Computed values

| Crystal | Space group | Functional | Theoretical least direct gap [eV] | experiment |
|---|---|---|---|---|
| NbO2F | Cmmm | r²SCAN | 3.30 | NbO2F (alloy, Pm-3m): band gap = 3.29 eV (UV-vis diffuse reflectance) |
| Tc2O7 | Pbca | r²SCAN | 3.15 | - |
| GaInS3 | Cmc2_1, No. 36 | HSE | 2.92 | GaInS3 (P61): band gap = 2.73 eV (imaging spectroscopic ellipsometry) |
| Ba3O4Zn | R3m, No. 160 | r²SCAN | 2.37 | - |
| K3NbO8 | I-42m, No. 121 | r²SCAN | 3.43 | - |
| BiCl2O2Y | P4/nmm, No. 129 | HSE | 4.62 | - |
| Ca2F2LiN | Immm, No. 71 | HSE | 3.03 | - |
| C8N6Zn | Pmna, No. 53 | HSE | 4.38 | - |
| TlZnS2 | P-3m1 | HSE | 1.71 | - |
| Br7K5 | C2/m, No. 12 | HSE | 2.48 | - |
| Ba5O6 | Cm, No. 8 | HSE | 3.63 | - |
| BaSrSbO4 | P1 | HSE | 3.05 | - |